Simulation summary

Formula & Symmetry & Case & lab value & Method & Remark & Result \\
\hline
LaLiSb$_{2}$O$_{7}$ & I$\bar{4}$m2 & under biaxial strain of -1.5% in the (001) plane & - & LDA & - & CBM effective mass 0.25 mₑ \\
NiCoPt$_{2}$ & I$\bar{4}$m2 & in the unit cell of Fe$_{2}$CoNi & - & revPBE & - & electronic density of states near the Fermi level (within about 0.2 eV) 1.321 states/eV per atom; mean carrier speed at the Fermi energy 2.856 10⁵ m/s; DOS spin polarization near E$_{F}$ -5.16 %; max. atomic spin moment m$_{s}$ 1.329 μ_B \\
ordered Mg$_{0.5}$Hg$_{0.5}$Cl$_{2}$ & - & two-dimensional (2D) nanosheet & - & HSE06 & - & theoretical E$_{g}$ (direct) 3.709 eV \\
strontiofluorite (strontium difluoride) & - & (110) biaxial strain, ε$_{∥}$ = +2%, ε$_{⊥}$ = 0 & - & PBEsol & - & strain energy E$_{s}$ 5.206 meV atom⁻¹; average in-plane stress (σ$_{xx}$ + σ$_{yy}$)/2 (tensile > 0) 3.058 GPa \\
WTeSe & - & sheet & - & PBEsol & without LO-TO splitting & highest Γ-point phonon frequency 284 cm⁻¹ \\
W2CoPt & Pmm2 & - & - & LDA & - & electronic density of states near the Fermi level (within about 0.2 eV) 0.593 states/eV per atom; mean carrier speed at the Fermi energy 4.456 10⁵ m/s \\
ordered NbAs$_{0.5}$P$_{0.5}$ & Pc & P = 3 GPa & - & PBE & - & d$_{max}$ from As to its first coordination shell 2.597 Å; relative volume variation -1.645 % \\
Pb2TiSnO6 & P4/mmm & - & - & mBJ & - & CBM effective mass 0.98 mₑ \\
ZrSiS (zirconium silicon sulfide) & P4/nmm & under biaxial strain of -1.2% in the (001) plane & unstrained ZrSiS (P4/nmm): volume 16.95 Å³/atom (diffraction) & PBE & - & average volume per atom 16.9 Å³ per atom \\
Bi$_{2}$O$_{2}$Se (bismuth oxyselenide) & I4/mmm & - & - & PBEsol & - & elastic tensor component C$_{33}$ 126.2 GPa; elastic tensor component C$_{44}$ 19.12 GPa \\
MnCdTe$_{2}$ & P3m1 & - & - & PBEsol & not the ground state; without LO-TO splitting & highest Γ-point phonon frequency 185 cm⁻¹ \\
In3AlN4 & Pm & +1.5% biaxial strain in the (100) plane, other dimensions held & - & PBEsol & - & CBM effective mass 0.06 mₑ \\
PbTiO2S & P4/mmm & - & - & PBEsol & - & formation energy from the elements -1.78 eV/atom \\
ordered Ge$_{0.75}$Si$_{0.25}$O$_{2}$ & P2 & +4.5% [100] uniaxial strain, lateral dimensions fixed & - & PBE & - & strain energy E$_{s}$ 19.48 meV atom⁻¹; σ (uniaxial, tension positive) 15.29 GPa \\
CdZn$_{2}$S$_{3}$ & Cmc2$_{1}$ & - & - & MACE-MPA-0 (machine-learned potential) & - & average volume per atom 22.0 Å³ per atom \\
zinc-blende aluminium nitride & - & - & AlN (P63mc): shear modulus 137 GPa (ceramic, 298 K), Young's modulus 350 GPa (typical value) & LDA & - & modulus of rigidity (Hill average) 128.1 GPa; Young's modulus (Voigt–Reuss–Hill average) 317.7 GPa; elastic tensor component C$_{11}$ 297.9 GPa; elastic tensor component C$_{12}$ 156.2 GPa; elastic tensor component C$_{44}$ 190.4 GPa \\
CoCdO$_{2}$ & R$\bar{3}$m & - & - & PBEsol & - & mean carrier speed at the Fermi energy 1.033 10⁵ m/s; DOS spin polarization near E$_{F}$ -98.10 %; max. atomic spin moment m$_{s}$ 2.530 μ_B \\
PbGe$_{3}$ & C2/m & - & - & PBE & without LO-TO splitting & highest Γ-point phonon frequency 246 cm⁻¹ \\
neodymium iron oxide (Nd$_2$FeO$_4$) & I4/mmm & - & - & PBE & - & formation energy from the elements -2.59 eV/atom \\
Al$_{2}$VTi$_{3}$C$_{2}$ & P3m1 & (0001) biaxial strain, ε$_{∥}$ = +2%, ε$_{⊥}$ = 0 & - & r2SCAN & doubtful: the average over energy may be far from the value at the Fermi level itself, and can even change the other way & electronic density of states near the Fermi level (within about 0.2 eV) 0.436 states/eV per atom \\
NaCl-type sodium bromide & - & - & - & r2SCAN+D3(BJ) & - & CBM effective mass 0.33 mₑ \\
4H-Ge & P63/mmc & +1% biaxial strain in the (0001) plane & - & Tersoff (force field) & - & wavenumber of the lowest-lying optical phonon at the Brillouin zone centre (negative if imaginary) 73.92 cm⁻¹ \\
CaSrAsI & Pmm2 & - & - & HSE06+D3(BJ)+SOC & - & theoretical energy band gap 1.38 eV \\
Sc$_{2}$AlLaO$_{6}$ & R32 & - & - & PBEsol & - & formation energy from the elements -3.29 eV/atom \\